Simulation summary

## SiSe2 [P63mc]
rVV10 results
remark: without LO-TO splitting
top zone-centre optical mode: 443 1/cm
experiment: SiSe2 (bulk chain structure of edge-sharing tetrahedra, Ibam): highest zone-centre phonon = 515 cm⁻¹ (Raman)

## Sb4S3SeTe2 [No. 160], shear strain of +3.6% between the [11-20] and [1-100] directions
HSE06+D3(BJ) results
theoretical Eg^dir: 0.414 eV

## Hf3Ag [P4/mmm]
optPBE-vdW results
remark: doubtful
average electron speed at the Fermi level: 2.579 10⁵ m/s

## ZrPt2O6 [No. 162]
AM05 results
atomic volume: 11.4 Å³/atom

## ZrHfMo [No. 156]
HSE06 hybrid DFT results
bulk modulus K: 132 GPa

## ScMnCuPt [F-43m]
r2SCAN meta-GGA results
crystallographic density Dx: 9.407 g cm⁻³
mean NN distance: 2.739 Å
lattice parameter a: 6.326 Å
mean distance d_avg of the 8 nearest atoms from the Cu site: 2.739 Å

## CsRbTe [P4/nmm], +1.5% biaxial strain in the (001) plane
DD-RSH-CAM results
theoretical Eg^dir: 3.716 eV

## Mo2OF8 [C2/m]
rVV10 results
atomic volume: 15.3 Å³/atom

## NiCu4Sn [F-43m]
r2SCAN meta-GGA results
lowest zone-center optical phonon frequency (negative if imaginary): 39.27 1/cm

## Ti2Sn3S10 [No. 164]
HSE06+D3(BJ) results
atomic volume: 20.3 Å³/atom

## NaKInGaF6 [F-43m]
optB88-vdW results
electron band mass: 0.79 m_e

## Pb3Sn2SeTe4 [No. 166], (11-20) biaxial strain, ε = -0.8%
OFR2 results
theoretical Eg^dir: 0.460 eV

## GeSi3C4 [No. 115], uniaxially strained by +1.5% along [001]
LDA+SOC results
theoretical bandgap energy: 1.25 eV

## CaMgRh2N2 [P4/mmm]
HSE06 hybrid DFT results
theoretical bandgap energy: 0.00 eV

## Zn3Sn [No. 166]
DFT (PBEsol) results
N(E) within ~0.2 eV of EF: 0.305 states/eV per atom
average electron speed at the Fermi level: 11.19 10⁵ m/s
arithmetic mean of the Voigt and Reuss shear moduli: 17.87 GPa
Hill-averaged Young's modulus: 49.13 GPa
C11: 78.86 GPa
C12: 56.28 GPa

## AgSbSn2 [P4/mmm]
r2SCAN meta-GGA results
N(E) within ~0.2 eV of EF: 0.526 states/eV per atom
average electron speed at the Fermi level: 9.336 10⁵ m/s

## fluorite-type AuAl2, (001) biaxial strain, ε = +2.4%
r2SCAN meta-GGA results
lowest zone-center optical phonon frequency (negative if imaginary): 216.1 1/cm

## In2Y6Ga3Si [No. 107]
HSE12+SOC results
atomic volume: 23.7 Å³/atom

## Ba3BeN2O [No. 123]
DFT (PBEsol) results
lowest zone-center optical phonon frequency (negative if imaginary): -40.82 1/cm

## FeIr2Rh [No. 119]
HISS results
N(E) within ~0.2 eV of EF: 0.403 states/eV per atom
spin polarization near the Fermi level: 7.34 %
largest local magnetic moment (spin contribution): 3.677 μB

## Si2Ge3C [No. 44], under 20 GPa
LAK results
atomic volume: 16.0 Å³/atom

## Sc2Ni2Ge [No. 71]
r2SCAN meta-GGA results
remark: without LO-TO splitting
top zone-centre optical mode: 272 1/cm

## CsRb2YI6 [No. 146]
DFT (PBEsol) results
bulk modulus K: 9 GPa

## Mg2Hg3OTe4 [No. 160]
SCAN results
remark: doubtful: it includes the strain energy of another functional's geometry
formation energy from the elements: -0.39 eV per atom

## Ga4B3Sb7 [R3m]
PET-OMAD-S (machine-learned potential) results
bulk modulus K: 64 GPa

## BaPbHgO2Br2 [No. 8]
SevenNet-l3i5 (machine-learned potential) results
arithmetic mean of the Voigt and Reuss shear moduli: 11.79 GPa
Hill-averaged Young's modulus: 30.87 GPa
Poisson's ratio (Hill): 0.309
longitudinal sound velocity vl (polycrystalline): 2.552 km/s
polycrystalline transverse sound velocity: 1.341 km/s
elastic-constant Debye temperature TD: 149.4 K

## V2CSe2 [No. 166]
HSE06+D3(BJ) results
lowest zone-center optical phonon frequency (negative if imaginary): 119.6 1/cm

## Hf2TiSiO8 [No. 119]
TM results
atomic volume: 11.5 Å³/atom

## SrCd2F6 [No. 162]
DFT (PBEsol) results
formation energy from the elements: -2.71 eV per atom

## AgNCO [P21/m], -4.5% uniaxial strain along [100]
rVV10 results
lowest zone-center optical phonon frequency (negative if imaginary): 38.19 1/cm

## Ta5Fe [No. 123], (100) biaxial strain, ε = +2.4%
HSE06 hybrid DFT results
lowest zone-center optical phonon frequency (negative if imaginary): 22.70 1/cm

## InGaB2N3Sb [No. 8]
r2SCAN meta-GGA results
formation energy from the elements: -0.36 eV per atom